Compound	Symmetry	System	expt.	Method	Remark	Result
rhombohedral barium bismuth oxide	-	-1% uniaxial strain along [0001]	-	GGA-PBEsol	-	energy relative to the unstrained cell 0.706 meV/atom; uniaxial stress, positive in tension -1.246 GPa; density of states within about 0.2 eV of the Fermi level 0.091 states/eV per atom
cubic scandium monoantimonide	P2<sub>1</sub>3, no. 198	-	-	M06-SX	doubtful	calculated band gap 0.44 eV
tetragonal Cd<sub>6</sub>InSb	I4/mmm, no. 139	-	-	GGA-PBEsol	-	volume 23.1 Å³ per atom
orthorhombic Au<sub>2</sub>Mo	Immm, no. 71	-	-	GGA-PBEsol	without LO-TO splitting	highest zone-center phonon 169 cm⁻¹
COTe	R3m	-	-	optB88-vdW	-	volume 26.8 Å³ per atom
cubic AlCoIr	F-43m, no. 216	spins 120° spiral	-	rVV10	-	magnetic moment 0.00 μB per atom
orthorhombic BiISr<sub>2</sub>	Imma, no. 74	-	-	HISS	doubtful: it includes the strain energy of another functional's geometry	energy relative to the R-3m order 36.91 meV/atom
Mg2CdZn4O7	R3m	-1.5% uniaxial strain along [0001]	-	GGA-PBEsol	-	volume 12.3 Å³ per atom
ZnSe	R3m	-	ZnSe (F-43m): shear modulus = 28.9 GPa (polycrystal, ultrasonic pulse-echo overlap), Young's modulus = 67 GPa (polycrystal, standard CVD)	PET-MAD-S 1.6+D3(BJ) (machine-learned potential)	-	shear modulus (Hill average) 29.18 GPa; Young's modulus (Hill average) 75.87 GPa; elastic constant C11 105.2 GPa; elastic constant C12 45.47 GPa; elastic constant C13 36.84 GPa; elastic constant C33 120.0 GPa
Ti2RuNiBi2	I-42d	-	-	GGA-PBEsol	-	volume 19.0 Å³ per atom
triclinic Co<sub>2</sub>PdSe<sub>4</sub>	P-1, no. 2	C2/m order	-	PBEsol+DMFT	-	largest lasting moment of a d shell in the paramagnet 0.146 μB; largest instantaneous moment of a d shell 1.378 μB; mass enhancement of the quasiparticles 1.226
LaPd	Pnma	on the lattice of PuPd	-	PET-OMat-S (machine-learned potential)	-	bulk modulus 102 GPa
Ti6NiBi2	P-62m	-	-	PBEsol+SOC	-	density of states within about 0.2 eV of the Fermi level 0.927 states/eV per atom
monoclinic Ge<sub>2</sub>S<sub>3</sub>Te	C2, no. 5	-0.5% uniaxial strain along [010]	-	revTPSS	-	volume 25.2 Å³ per atom
cubic BaFeO3	Pm-3m	+2.4% uniaxial strain along [001]	-	GGA-PBEsol	-	density of states within about 0.2 eV of the Fermi level 0.224 states/eV per atom; spin polarisation near the Fermi level -16.66 %; largest spin moment on one atom 2.727 μB; energy relative to the unstrained cell 3.963 meV/atom; uniaxial stress, positive in tension 4.306 GPa
monoclinic IrSn	P2<sub>1</sub>/c, no. 14	-	IrSn (P63/mmc): volume = 19.05 Å³/atom (diffraction)	PET-OMat-S (machine-learned potential)	-	volume 18.1 Å³ per atom